- ZnS (space group P4_2/mnm), (001) facet, 15.2 Å film: DFT (PBE) ionization energy 6.04 eV [expt.: ZnS (phase not stated): ionisation energy 7.5 eV]
- Hf4S4TeSe3, nanosheet: PET-MAD-S 1.6 (machine-learned potential) (remark: doubtful: the cell and its end members may not have kept one structure) alloy formation energy referenced to the corresponding HfSSe and HfSTe sheets -1.142 meV/atom
- Al3GaO6 (space group Cm), N substituting for O (site 3 of 6), 1 in 24: HSE06@PBE calculated maximum gap around the Fermi energy 3.055 eV, calculated highest occupied to lowest unoccupied eigenvalue gap 2.159 eV, total spin magnetic moment of the cell 1 μB [expt.: Al3GaO6 (alloy, R-3c): band gap 7.88 eV (film, XPS energy-loss onset)]
- Cu3Au-type Ir3Zr, (111) facet, 11.5 Å film: DFT (PBEsol) (remark: doubtful: it includes the strain energy of another functional's geometry) γ_surf 2.81 J/m^2
- orthorhombic tridymite (SiO2) (space group C222_1): PBE+D3 calculated band gap 5.76 eV [expt.: SiO2 (phase not stated): band gap 9.0 eV (300 K)]
- NbTi4N5 (space group I4/m), (100) facet, 13.5 Å film: DFT (PBE) density of states N(E) averaged over approximately EF ± 0.2 eV 0.448 states/eV per atom
- GeSi8C3 (space group P3m1), neutral missing C atom (site 1 of 3), 36-atom cell: DFT (PBEsol) density of states N(E) averaged over approximately EF ± 0.4 eV 0.219 states/eV per atom
- YScCl6 (space group R3): PBE+D3(BJ) calculated band gap 3.91 eV